GGA-PBEsol gives CdGa2O4 (I-4) (at 4 GPa) an atomic volume of 13.5 Å3/atom.
GGA-PBE predicts that Ge5Si9 (#160) ((10-10) biaxial strain, ε = +1.5%) has an atomic volume of 22.0 Å3/atom.
MACE-MPA-0 (machine-learned potential) predicts that Cu2O6P2Sr (#140) has an atomic volume of 14.3 Å3/atom.
PBE+D3(BJ) gives HfCl4 (hafnium(IV) chloride) (#13) ((001) biaxial strain, ε = +0.75%) a maximum first-shell bond length around chlorine of 2.649 Å and a strain component in the direction normal to (001) of -0.372 %.
GGA-PBEsol predicts that HgMg2Te6Zn3 (#156) has an electron band mass of 0.07 m_e.
EAM (force field) gives TaW2 (#69) ((001) biaxial strain, ε = -2.4%) an energy relative to the unstrained structure of 30.13 meV atom⁻¹ and a mean in-plane stress σ∥ (positive = tensile) of -12.81 GPa.
AM05 predicts that HfGeO4 (I-4m2) (at 6 GPa) has an atomic volume of 12.0 Å3/atom. As measured, HfGeO4 (I41/a) at ambient pressure has a volume of 10.34 Å³/atom (diffraction).
PBE+U predicts that a sheet of CoCl2 (cobaltous chloride) has an E_vac − E_VBM of 7.42 eV.
GGA-PBEsol predicts that LiNO3 (lithium nitrate) (#167) (+1% axial strain in the [11-20] direction) has an energy relative to the unstrained structure of 0.118 meV atom⁻¹ and a uniaxial tensile stress (negative in compression) of 0.881 GPa.
GGA-PBEsol predicts that defect chalcopyrite cadmium selenogallate (#82) ((110) biaxial strain, ε = +1%) has an atomic volume of 25.6 Å3/atom. In experiments on unstrained CdGa2Se4 (I-4), the volume is 25.28 Å³/atom (diffraction).
PW91 predicts that Li2Zn (#160) has an atomic volume of 16.8 Å3/atom.
RPBE gives Co4Fe5Ni (#123) a DOS near EF (about ±0.2 eV) of 0.856 states/eV per atom, a spin polarisation of the electronic states near the Fermi level of -67.65 % and a maximum site-projected spin moment of 2.777 μ_B.
HSE gives Mg2PbSe3 (#164) a computed bandgap energy of 1.61 eV.
GGA-PBE gives ReS3SeW (#156) a magnetization M of 0.09 μB/atom.
rigid-ion Morse (force field) gives t-zirconium(IV) oxide (remark: doubtful: this method may have relaxed the cell to another structure than the given one; without LO-TO splitting) a maximum zone-center phonon frequency (no LO-TO splitting) of 714 cm-1. In the lab, ZrO2 (P42/nmc) shows a highest zone-centre phonon of 648 cm⁻¹ (tetragonal, powder, Raman spectroscopy).
MACE-MPA-0 (machine-learned potential) predicts that orthorhombic lanthanum indium oxide (-0.75% axial strain in the [010] direction) has an energy relative to the unstrained structure of 0.332 meV atom⁻¹ and a uniaxial tensile stress (negative in compression) of -0.994 GPa.
GGA-PBEsol predicts that ordered Hf0.25Zr0.75O2 (#38) has an electron band mass of 0.80 m_e.
PBE+D3 gives AsBiF12Li2 (#2) a computed bandgap energy of 2.72 eV.
GGA-PBE predicts that V2Mn3Ga6 (Pmmn) has an atomic volume of 14.7 Å3/atom.
PBE+D3(BJ) gives WPCl (P-6m2) (on the lattice of WPBr) a DOS near EF (about ±0.2 eV) of 0.887 states/eV per atom.
GGA-PBEsol predicts that Au2P3 (#12) has an atomic volume of 18.8 Å3/atom. In the lab, it shows a volume of 18.77 Å³/atom (diffraction).
LDA gives Mo2SSe3 (P-3m1) (remark: doubtful: it includes the strain energy of another functional's geometry) a formation energy of -0.81 eV atom⁻¹.
r2SCAN+D3(BJ) gives H12CuSnN2O6 (P-1) (-1.5% biaxial strain in the (100) plane) a maximum first-shell bond length around tin of 2.087 Å and a strain component in the direction normal to (100) of 0.795 %.
SevenNet-l3i5+D3(BJ) (machine-learned potential) gives ordered Ga0.5Al0.5As0.5Sb0.5 (#160) (+1.5% [1-100]/[11-20] shear strain) a lowest zone-center optical phonon frequency (negative if imaginary) of 58.84 cm-1.